Computed values

* MnZrO3 (space group #161), (0001)-plane biaxial strain: -0.75%: rigid-ion Morse (force field) volume 12.3 Å3/atom
* InNbP2O8 (space group #12), at p = 9 GPa: PET-OMAD-S (machine-learned potential) volume 12.0 Å3/atom
* PS3F (space group #7), (100)-plane biaxial strain: +3.6%: rev-vdW-DF2 volume 23.6 Å3/atom
* CrIr3 (space group #221), -0.75% strain applied along the [111] axis: DFT-PBEsol volume 13.4 Å3/atom
* InAlPAs (space group #156): SCAN volume 24.1 Å3/atom
* VCo3 (space group #139): DFT-r2SCAN (remark: doubtful) volume 11.1 Å3/atom [measured: VCo3 (P6/mmm): volume 11.21 Å³/atom (diffraction)]
* CsY2TlS4 (space group P-6m2): PET-MAD-S 1.6 (machine-learned potential) volume 27.7 Å3/atom
* LaAu2Li2 (space group #139): DFT-PBEsol volume 20.5 Å3/atom
* CaIn2SiO6 (space group #9), at p = 4 GPa: PET-OMat-S (machine-learned potential) volume 13.0 Å3/atom
* SiP2O6F2 (space group #147), (0001)-plane biaxial strain: -0.75%: r2SCAN+D3(BJ) volume 11.1 Å3/atom
* SrCaInN (space group #63): DFT-r2SCAN volume 24.4 Å3/atom
* NaLi2CrO4 (space group #121), at p = 10 GPa: MACE-MPA-0 (machine-learned potential) volume 10.3 Å3/atom